Simulation summary

formula & symmetry & case & observed & functional & calculated band gap [eV] \\
\hline
pyrite-type palladium disulfide & Pa3̄ & - & PdS2 (Pbca): band gap = 0.7 eV & hybrid DFT (HSE06) & 0.00 \\
Al₃SbP₂ & Cc & - & - & DFT (PBE) & 1.22 \\
Sc₃Al₂InN₆ & P1̄ & 43% unlike-species pairs, P1̄ ordering & - & DFT (r2SCAN) & 1.84 \\
HgGaSSe & - & 2D sheet & - & DFT (r2SCAN) & 0.00 \\